DFT results

| Crystal | Space group | Case | Functional | Volume per atom [Å3/atom] | experiment |
|---|---|---|---|---|---|
| Zr4O | Cmce | - | DFT (r2SCAN) | 19.2 | - |
| RhInSb2 | P21/c | - | r2SCAN+rVV10 | 22.7 | - |
| Y2SbO5 | P-1 | - | r2SCAN+rVV10 | 13.6 | - |
| ordered Ge0.75Si0.25O2 | Cmmm | - | DFT (r2SCAN) | 8.9 | - |
| Er2CrFe2Ge5 | Ibam | - | DFT (r2SCAN) | 16.8 | - |
| Ba3ScInN4 | C2/c | - | DFT (r2SCAN) | 24.5 | - |
| WNiCu2 | P4/nmm | - | DFT (r2SCAN) | 12.3 | - |
| ZnFeAl2Te6 | P1 | - | r2SCAN+rVV10 | 27.5 | - |
| Hf3WN6 | Pmn2_1 | - | DFT (r2SCAN) | 10.6 | - |
| RbAu | Cmcm | - | DFT (r2SCAN) | 36.0 | RbAu (Pm-3m): volume 34.41 Å³/atom (293 K, diffraction) |
| IrCu2Ag | P-6m2 | - | DFT (r2SCAN) | 13.8 | - |
| RbCuS | Cmcm | - | r2SCAN+rVV10 | 29.2 | - |
| TeS2 | P2_12_12 | - | r2SCAN+rVV10 | 27.3 | - |
| Cu3Si4CO12F2 | P-1 | - | r2SCAN+U+rVV10 | 12.1 | - |
| SrPbHf2O6 | Pmn2_1 | - | DFT (r2SCAN) | 13.8 | - |
| Li2CoPt6Ga3 | I4/mmm | - | DFT (r2SCAN) | 13.8 | - |
| Ta3V | Pm | no spin | DFT (r2SCAN) | 17.1 | - |
| Cu3Sb2 | Pnma | - | r2SCAN+rVV10 | 17.5 | - |
| Y2MnRh4B4 | Fmmm | - | DFT (r2SCAN) | 13.2 | - |
| Sn2WO4 | Pbcn | - | r2SCAN+rVV10 | 15.1 | - |
| hexagonal LuMnO3 | P6_3cm | - | r2SCAN+U | 12.0 | volume 12.04 Å³/atom (diffraction) |
| Li2Mn3Al3B16 | P6/mmm | - | DFT (r2SCAN) | 8.3 | - |
| Ba2Mn5N5 | I4/m | - | DFT (r2SCAN) | 15.1 | - |
| ZnMnO2 | P3m1 | - | hybrid DFT (HSE06) | 12.6 | - |
| HfTa2N4H2 | P-3m1 | - | DFT (PBEsol) | 9.7 | - |
| CaNiMoO6 | P-1 | - | r2SCAN+U | 12.4 | - |
| ScTaO3S | P2_1/c | - | r2SCAN+rVV10 | 12.1 | - |
| TaMn2Fe6 | I4_1/amd | - | DFT (r2SCAN) | 12.8 | - |
| YBiCoO6 | Pbcn | - | r2SCAN+U+rVV10 | 12.3 | - |
| HoGaBr6 | P-1 | - | r2SCAN+rVV10 | 33.1 | - |
| GdBiO3 | Cc | - | DFT (r2SCAN) | 16.1 | - |
| Li2FeO3 | Cmc21 | - | r2SCAN+U | 10.7 | - |